DFT results

| Compound | Space group | System | Functional | E_f [eV per atom] | measured |
|---|---|---|---|---|---|
| tetragonal InGe3Si6 | #119 | spin-paired calculation | DFT-r2SCAN | 0.05 | - |
| AlB2-type ScZn2 | - | - | DFT-r2SCAN | -0.41 | - |
| tetragonal MgSnP2 | #122 | - | DFT-r2SCAN | -0.41 | - |
| Ca2Rh5B4 | Fmmm | - | DFT-r2SCAN | -0.69 | - |
| cubic NH4BF4 | #216 | - | r²SCAN+rVV10 | -1.82 | - |
| RbNaZn2P2 | Pmma | - | rev-vdW-DF2 | -0.42 | - |
| trigonal Ba2SiH6 | #156 | - | DFT-r2SCAN | -0.42 | - |
| cubic perovskite NaMgF3 | - | - | r²SCAN+rVV10 | -3.49 | NaMgF3 (Pnma): formation enthalpy = -1702 kJ/mol (powder, 298 K, precipitation calorimetry) |
| hexagonal Re3Ga | #194 | - | DFT-PBE | 0.05 | - |
| tetragonal RbSCN | #129 | - | r²SCAN+rVV10 | -0.53 | RbSCN (Pbcm): formation enthalpy = -226 kJ/mol (298 K) |
| tetragonal BaTe3 | #113 | - | r²SCAN+rVV10 | -1.08 | - |
| AgBr | F-43m | - | DFT-r2SCAN | -0.42 | AgBr (rock-salt, Fm-3m): formation enthalpy = -100.6 kJ/mol (298 K) |
| orthorhombic Tl2SeS2 | #44 | - | DFT-r2SCAN | -0.24 | - |
| monoclinic BiCuO2 | #11 | - | DFT-PBEsol | -0.91 | - |
| monoclinic Li2VO3 | #15 | - | r²SCAN+U | -2.48 | - |
| monoclinic Hg2NbCl7 | #9 | - | r²SCAN+rVV10 | -1.23 | - |
| YbCuAl | P-62m | - | DFT-r2SCAN | -0.39 | - |
| tetragonal CaSeO4 | #88 | - | optB86b-vdW | -1.78 | CaSeO4 (phase not stated): formation enthalpy = -265.25 kcal/mol (298 K) |
| rhombohedral ordered Hf0.5Zr0.5N | #166 | - | DFT-r2SCAN | -1.92 | - |
| tetragonal Ho2AlSn2 | #127 | - | DFT-r2SCAN | -0.57 | - |
| tetragonal Lu6Be5F28 | #119 | - | DFT-r2SCAN | -3.99 | - |
| cubic Mg3Ir4Ge | #229 | - | DFT-r2SCAN | -0.43 | - |
| rock-salt ScN | - | - | DFT-HSE06 | -2.07 | formation enthalpy = -284.5 kJ/mol, or -1.474 eV/atom (single crystal, 298 K) |
| cubic InTe | #221 | - | DFT-r2SCAN | -0.10 | InTe (I4/mcm): formation enthalpy = -0.373 eV/atom (298 K) |